Computed values

Ba4Ta2O9 in P63/m, Mn substituting for Ta, 1 in 4 by GW (G0W0 from r2SCAN) (remark: doubtful) -> calculated widest band gap in the vicinity of the Fermi level 1.753 eV
Cu₂CrS₄, freestanding sheet by HISS -> calculated widest band gap in the vicinity of the Fermi level 1.561 eV, calculated HOMO-LUMO energy gap ΔE_HL 1.561 eV
caesium hexachloroniobate(V) in R3̄m, no. 166, W replacing Nb, 1 in 4 by DFT-PBEsol -> calculated widest band gap in the vicinity of the Fermi level 1.736 eV, calculated HOMO-LUMO energy gap ΔE_HL 0.000 eV
Ga2Te3 in I41md by GW (G0W0 from r2SCAN) -> calculated widest band gap in the vicinity of the Fermi level 1.895 eV, calculated HOMO-LUMO energy gap ΔE_HL 1.895 eV [experiment: Ga2Te3 (F-43m): band gap 1.3 eV]
TiGeO₄ in Pmc2₁, no. 26, N replacing O (next to 2 Ge and 1 Ti), 1 in 16 by DFT-HSE06 (remark: doubtful) -> calculated widest band gap in the vicinity of the Fermi level 2.763 eV
CsC₂O₂ in C2/m, no. 12, neutral H interstitial, 40-atom cell by TASK -> calculated widest band gap in the vicinity of the Fermi level 1.621 eV, calculated HOMO-LUMO energy gap ΔE_HL 1.621 eV
Cs₄HgP₂ in R3̄m, no. 166 by DFT-HSE06 -> calculated widest band gap in the vicinity of the Fermi level 1.387 eV, calculated HOMO-LUMO energy gap ΔE_HL 1.387 eV
Ba2WO5 in Pnma, Ca substituting for Ba (site 1 of 2), 1 in 8 by DFT-HSE06 -> calculated widest band gap in the vicinity of the Fermi level 4.168 eV, calculated HOMO-LUMO energy gap ΔE_HL 4.168 eV [experiment: undoped Ba2WO5 (Pnma): band gap 3.9 eV (powder, UV-vis diffuse reflectance)]